Computed values

Compound  Space group  Case  Theory  Calculated minimum direct band gap [eV]  lab value
Ba₂SrTi₃O₉  Cmmm  +2.4% [100] uniaxial strain  DFT-PBE  1.856  -
HfGe₃Si₂N₈  C2  -  HSE06@PBE  3.228  -
In₂Al₂GaN₅  C2  -  HSE06@PBE  2.611  -
ScAuSn  F4̄3m  same cell size and shape as LuAuSn  SCAN  1.411  -
LaRhO₃  R3̄c  -  DFT-PBE  0.753  LaRhO3 (Pnma): band gap 1.35 eV
wurtzite AlN  P63mc  -  HSE06@PBE  5.618  band gap 6.02 eV
Zn₆GaAl₃O₁₂  Cm  -2% [001] uniaxial strain  PBE0  3.889  -
ZrSiC2  R3m  -  DFT-PBEsol  0.752  -
In₃Ga₃WO₁₂  R3  -  HSE06@PBE  3.561  -
α-cristobalite SiO2  P41212  +0.75% biaxial strain in the (001) plane  DFT (LDA)  5.333  unstrained SiO2 (P42/mnm): optical gap 8.75 eV (single crystal, 290 K, optical absorption threshold)
YSc₂In₂N₅  Imm2  -  DFT-HSE06  2.065  -
MgZnF₄  I4₁/amd  -  HSE06@PBE  6.607  -